Calculated properties

chalcopyrite MgSiN₂ in I4̄2d, +1.6% uniaxial strain along [001], other dimensions held by HSE06 hybrid DFT → calculated energy band gap 4.68 eV [measured: unstrained MgSiN2 (wurtzite-type superstructure, orthorhombic, Pna21): band gap 5.6 eV (powder, X-ray absorption and emission spectroscopy)]
ReMn3Zn4 in P4/mmm by GGA-PBEsol → volume per atom 13.2 Å³/atom
Ni3 Pd2 in C2/m, spins ferromagnetic by WC → net magnetic moment μ 0.56 μ_B/atom
cubic CaMnO₃, at 2.5 GPa by mBJ → maximum spin magnetic moment on a single atom 2.450 μB [measured: CaMnO3 (perovskite, Pnma) at ambient pressure: ordered moment 2.7 μB (for Mn, 97% of Mn as Mn4+)]
Ag3 Ni3 Sn2 in P6̄m2 by GGA-PBEsol → volume per atom 15.3 Å³/atom
SnGe in F-43m by GGA-PBE → Voigt–Reuss–Hill shear modulus 29.32 GPa, Young's modulus E in the Hill approximation 72.63 GPa, elastic stiffness coefficient c11 74.53 GPa, elastic stiffness coefficient c12 32.16 GPa, elastic stiffness coefficient c44 36.46 GPa, isotropic Poisson ratio (VRH) 0.238
3C-SiC in F4̄3m, +4.5% shear strain between [001] and [110] by GW (G0W0@LDA) → calculated minimum vertical band gap 5.345 eV [measured: unstrained SiC (3C, F-43m): smallest direct gap 5.8 eV (X5v-X1c critical point transition, assigned with band calculation, reflectivity)]
In1 Ni2 O6 Sb1 in R3 by GGA-PBE → maximum spin magnetic moment on a single atom 1.434 μB [measured: ordered moment 1.89 μB (trigonal corundum-related Ni3TeO6 type, for Ni, 1.7 K, neutron powder diffraction)]